When C3 Ge1 Si4 (P-43m, No. 215) (biaxial ε_∥ = -3%, (001) plane) is calculated with MACE-MPA-0 (machine-learned potential), the volume is 12.5 Å³/atom.
We ran PBEsol on O4 Tl3 V1 (Imm2, No. 44) (uniaxial [100] strain of +1.5%) and found that its lowest optical phonon at the zone centre (negative if imaginary) is 21.00 cm⁻¹, its mean electronic relative permittivity is 5.817 and its long-wavelength refractive index (mean over directions) is 2.412.
When Be1 S1 (P42/mnm, No. 136) is calculated with PBEsol, the volume is 14.8 Å³/atom.
We ran r2SCAN+rVV10 on In2 La1 Sb1 Te6 (Pm, No. 6) (remark: without LO-TO splitting) and found that its highest zone-center phonon frequency is 194 cm-1.
When C2 P2 Ti1 V3 (P3m1, No. 156) is calculated with WC, the volume is 11.2 Å³/atom.
When CuHg2ScSe4 (I-4) is calculated with PBEsol, the volume is 26.0 Å³/atom.
We ran TPSS on Ca2 Hg1 Pb1 (Fm-3m, No. 225) and found that its volume is 28.7 Å³/atom.
We ran N12-SX on ordered Sn0.25Ge0.75S (Pm, No. 6) and found that its calculated smallest direct gap is 1.857 eV. Measurements on Sn0.25Ge0.75S (Pnma) find a smallest direct gap of 1.43 eV (nanostructure, diffuse reflectance).
When Al6 As1 P5 (C222, No. 21) (uniaxial [010] strain of +0.8%) is calculated with r2SCAN, the energy relative to the unstrained cell is 0.385 meV/atom and the uniaxial stress, positive in tension is 0.748 GPa.
We ran B3LYP on Ge2 Si3 Sn1 (I-4m2, No. 119) (uniaxial [001] strain of +2.4%) and found that its calculated smallest direct gap is 1.403 eV.
When In1 Li2 (I4/mmm, No. 139) is calculated with AM05, the density of states within about 0.2 eV of the Fermi level is 0.264 states/eV per atom and the mean Fermi velocity is 9.918 10⁵ m/s.
When ordered InSb0.25P0.75 (P-43m, No. 215) is calculated with PBEsol, the mean lattice thermal conductivity at 300 K is 17.19 W/(m K) and the mean lattice thermal conductivity at 300 K with a single isotope of each element is 17.27 W/(m K).
When GaAlB2N4 (R3m) (at 20 GPa) is calculated with optB86b-vdW, the calculated smallest direct gap is 3.781 eV.
When Fe3 Ga1 Pb2 (P6/mmm, No. 191) is calculated with PBEsol, the formation energy is 0.22 eV/atom.
We ran HSE06 on Mo1 O8 V2 (Cmm2, No. 35) (uniaxial [100] strain of +1%) and found that its calculated smallest direct gap is 2.637 eV.
When Li1 Na1 O4 Te1 (I-4, No. 82) (uniaxial [110] strain of +1.6%) is calculated with r2SCAN, the energy relative to the unstrained cell is 0.273 meV/atom and the uniaxial stress, positive in tension is 0.347 GPa.